{"compound": "hexagonal K3B2Ta3O12", "space_group": "P-62m", "system": "zinc replacing boron, substitution level 1/4", "method": "LDA+U", "theoretical widest gap near the Fermi level [eV]": 2.683, "theoretical gap between filled and empty levels [eV]": 0.000, "experimental value": "undoped K3B2Ta3O12 (P-62m): band gap = 4.2 eV (powder)"}
{"compound": "strontium dihydride", "space_group": "Fm-3m, #225", "method": "PBE", "theoretical smallest direct gap [eV]": 2.909}